Simulation summary

crystal & symmetry & system & theory & remark & result & lab value \\
\hline
ordered K0.5Li0.5NbO3 & R3, #146 & -2% isotropic strain within the (0001) plane & GGA-PBE & doubtful & hole conductivity effective mass (directional harmonic mean) 3.211 m_0 & - \\
InCuSn2 & Pmma, #51 & with the lattice vectors of AuCuSn2 & RPBE & - & computed bandgap 0.00 eV & - \\
Tc2FeAs & I-4, #82 & - & GGA-PBE & - & largest single-site spin moment (m_max) 2.050 μ_B & - \\
Fe9CoPd2 & P4/mmm, #123 & - & r2SCAN meta-GGA & - & computed bandgap 0.00 eV & - \\
Ge2Bi2Te5 & Cm, #8 & - & B3LYP & - & computed bandgap 0.64 eV & - \\
half-Heusler ZrPdSn & - & +0.75% isotropic strain within the (111) plane & GGA-PBE & without LO-TO splitting & top zone-centre optical mode 188 cm⁻¹ & - \\
Pb2NbTiO6 & P4/mmm, #123 & uniaxial strain ε = +3% along [110] & DFT-LDA & - & net magnetic moment μ 0.00 μB/atom & - \\
CaPd2As2 & I4/mmm, #139 & - & PET-OMat-S (machine-learned potential) & - & enthalpy of formation -0.73 eV/atom & - \\
Mg2SbSe2 & P63/mmc, #194 & with the lattice vectors of Mg2SbTe2 & r2SCAN+D4 & - & computed bandgap 0.00 eV & - \\
In2GaN3 & Cm, #8 & uniaxial strain ε = -2.4% along [001] & GGA-PBE & - & strain energy 4.124 meV atom⁻¹; stress along the uniaxial loading direction (positive for tension) -3.724 GPa & - \\
SrPbHfTiO6 & I-4 & +2% biaxial strain in the (100) plane, other dimensions held & MACE-MPA-0 (machine-learned potential) & - & strain energy 7.854 meV atom⁻¹; mean in-plane normal stress in the tension-positive convention 4.069 GPa & - \\
beta-TaNO & P21/c & +1.5% uniaxial strain along [100], other dimensions held & HSE06@PBE & - & computed bandgap 3.37 eV & unstrained TaNO (P21/c): band gap = 2.5 eV \\
ordered Ga0.25Al0.75P0.25As0.75 & Cm, #8 & uniaxial strain ε = +1.6% along [010] & PBE0@PBE & - & computed direct band gap 2.695 eV & - \\
ordered CaZr0.5Ti0.5O3 & Amm2, #38 & - & SevenNet-l3i5 (machine-learned potential) & doubtful: it relaxed to a cell whose proportions differ from the given one's by over 8% & V/N 14.2 Å^3/atom & - \\
TaNbS5 & Pmn21 & - & GGA-PBE & - & enthalpy of formation -0.70 eV/atom & - \\
HfTi2SiO8 & Pm, #6 & uniaxial strain ε = +1.5% along [010] & GLLB-SC & - & computed direct band gap 3.789 eV & - \\
ordered AgCl0.5Br0.5 & P3m1, #156 & - & GGA-PBEsol & - & lowest optical phonon frequency at Γ (imaginary shown as negative) 14.28 cm⁻¹ & - \\
ReVS4 & P-6m2, #187 & - & GGA-PBEsol & doubtful: it includes the strain energy of another functional's geometry & enthalpy of formation -0.70 eV/atom & - \\
IrSi2 & Fm-3m & +1.2% uniaxial strain along [001] & optB88-vdW & - & mean density of states in a window of roughly ±0.2 eV centred on EF 0.372 states/eV per atom; average electron speed at the Fermi level 7.363 10⁵ m/s; strain energy 0.158 meV atom⁻¹; stress along the uniaxial loading direction (positive for tension) 0.323 GPa & - \\
IrPdNi2Si4 & Pm, #6 & - & GGA-PBE & - & mean density of states in a window of roughly ±0.2 eV centred on EF 0.246 states/eV per atom & - \\
ordered CuGa0.5Al0.5O2 & P2/m, #10 & - & GW (G0W0 from PBE) & - & computed bandgap 2.61 eV & CuGa0.5Al0.5O2 (alloy, R-3m): band gap = 2.84 eV (optical absorption) \\
HLuO2 & Pmn21 & - & PBE0@PBE & - & computed bandgap 7.16 eV & - \\
CaPbHf2O6 & P4/mmm, #123 & with the lattice vectors of SrPbHf2O6 & GGA-PBEsol & - & mean distance to the closest neighbouring atom 2.221 Å; mean distance d_avg of the 12 nearest atoms from the Ca site 2.876 Å & - \\
TaSiC2 & P3m1, #156 & - & PET-MAD-S 1.6 (machine-learned potential) & - & elastic stiffness c44 85.77 GPa; isotropic Poisson ratio (VRH) 0.270; longitudinal sound speed in the polycrystalline material 6.801 km s⁻¹; polycrystalline transverse sound velocity 3.817 km s⁻¹; Debye temperature derived from elastic moduli 549.3 K & - \\
CuBiO2 & Immm, #71 & -0.75% isotropic strain within the (010) plane & HSE06 hybrid DFT & - & computed bandgap 1.65 eV & - \\
In4AsP3 & P-43m & - & GFN1-xTB (tight binding) & - & arithmetic mean of the Voigt and Reuss shear moduli 21.79 GPa; Young's modulus (Voigt–Reuss–Hill average) 58.70 GPa; elastic stiffness c11 83.61 GPa; elastic stiffness c12 54.03 GPa; elastic stiffness c44 28.27 GPa; isotropic Poisson ratio (VRH) 0.347 & - \\
ordered Cd0.5Zn1.5SnO3 & Pmm2, #25 & - & HSE06 hybrid DFT & - & computed direct band gap 0.952 eV & - \\
NaAs & P212121 & - & DFT-LDA & - & V/N 22.9 Å^3/atom & - \\
ordered Sn0.5625Si0.4375 & Cm, #8 & +3.6% biaxial strain in (001), no Poisson relaxation & GGA-PBEsol & - & computed bandgap 0.00 eV & - \\
K3MgFe2F9 & Cmmm, #65 & - & PBE+U & - & V/N 14.2 Å^3/atom & - \\
InGa2As3 & Imm2, #44 & - & GGA-PBE & - & V/N 25.6 Å^3/atom & - \\
rock-salt GeSe & Fm-3m, #225 & - & rVV10 & - & V/N 23.6 Å^3/atom & GeSe (Pnma): volume = 22.57 Å³/atom (diffraction) \\